Computed values

crystal  space group  method  average volume per atom [A^3/atom]  measured
Fe5Si3  Im-3m  PBEsol  10.3  Fe5Si3 (P63/mcm): volume = 11.58 Å³/atom (diffraction)